Al3NP2 (P-4m2, no. 115) (ε = +3% along [001], all other strain components zero) was studied in DFT-HSE06, where its calculated bandgap equals 1.02 eV.
CdLuPO (R-3m, no. 166) (at the lattice parameters of LuZnPO) was studied in DFT-HSE06, where its calculated bandgap equals 1.19 eV.
GaAl5N5Sb (P3m1) was studied in DFT (LDA), where its calculated bandgap equals 0.00 eV.
Within DFT-r2SCAN, Zr2AgGa (P4/mmm) is found to have a calculated bandgap of 0.00 eV.
Experiment gives In0.5Ga0.5N (alloy, wurtzite, P63mc) a band gap of 1.75 eV (film, 295 K, optical absorption). Within DFT-HSE06, InGaN2 (P2/m) is found to have a calculated bandgap of 1.28 eV.
RhV2Si2 (P4/mbm, no. 127) (at the lattice parameters of Ti2RhSi2) was studied in DFT-r2SCAN, where its calculated bandgap equals 0.00 eV.
Within vdW-DF3-opt2, CuRhZrSc (F-43m, no. 216) (+2.25% biaxial strain in (001), no Poisson relaxation) is found to have a calculated bandgap of 0.00 eV.
Within DFT-HSE06, HgSnSbBi (R3m) is found to have a calculated bandgap of 0.00 eV.